Calculated properties

[SCAN] Sn (Pm-3m), at 4 GPa: density of electronic states g(E) within roughly 0.2 eV on either side of the Fermi level = 0.503 states/eV per atom, average band velocity magnitude at E_F = 14.10 10⁵ m/s
[r²SCAN] WS₂ (tungsten disulfide), two-dimensional structure: CBM depth below vacuum = 4.03 eV
[PBEsol] trigonal PdRb₂C₂ (P3̄m1, no. 164), using the K₂PdC₂ cell parameters: nearest-neighbor distance averaged over all atoms = 2.091 Å, average nearest-neighbor distance at the 12-coordinate Rb site = 3.345 Å
[PBE0@PBE] K5SrCaP3 (I-4m2): computed band gap = 1.68 eV
[r²SCAN] LiAlTi2O6 (Pmm2): E_f = -2.95 eV/atom
[r²SCAN] hexagonal NbZrN₂ (P6̄m2, no. 187), (0001)-plane biaxial strain: +1%: volume per atom = 11.6 Å³ per atom
[PBEsol] orthorhombic ordered Hf₀.₅Zr₀.₂₅Ti₀.₂₅N (Cmmm, no. 65): distance from hafnium to the furthest atom in its first coordination sphere = 2.223 Å
[PBE+D4] AlN (Fm-3m), +1.6% biaxial strain in the (111) plane (remark: without LO-TO splitting): top zone-centre optical mode = 446 cm⁻¹ [expt.: AlN (F-43m): highest zone-centre phonon = 646 cm⁻¹ (film, infrared spectroscopic ellipsometry)]
[revPBE+D3(BJ)] ordered InGa₀.₅Al₀.₅Se₃, two-dimensional structure, in-plane ε_xx = ε_yy = +1.5%: computed band gap = 1.18 eV
[SevenNet-l3i5 (machine-learned potential)] rhombohedral LiOH (lithium hydroxide) (R3m, no. 160), ε = -4.5% along [0001], all other strain components zero: strain energy per atom = 4.588 meV atom⁻¹, applied uniaxial stress (σ > 0 for tension) = -3.934 GPa
[PBEsol] orthorhombic NbHf₂Mg (Pmm2, no. 25): density of electronic states g(E) within roughly 0.4 eV on either side of the Fermi level = 1.018 states/eV per atom
[LDA] monoclinic WHf₃Si₂ (C2, no. 5): density of electronic states g(E) within roughly 0.4 eV on either side of the Fermi level = 0.567 states/eV per atom
[PBE] rhombohedral perovskite lanthanum gallate, (0001)-plane biaxial strain: +1.2% (remark: without LO-TO splitting): top zone-centre optical mode = 637 cm⁻¹
[PBEsol] monoclinic Zn₅Ni₄Pt (C2/m, no. 12), +3% [100] uniaxial strain (remark: doubtful): D(E_F) = 0.310 states/eV per atom
[PBE] Ba2ZrMnO6 (P4/mmm) (remark: not the ground state): D(E_F) = 0.125 states/eV per atom, electron spin polarization in an energy window around E_F = 99.99 %, maximum local spin moment = 2.465 μB
[r²SCAN] T2-Ta₅B₂Si: volume per atom = 14.0 Å³ per atom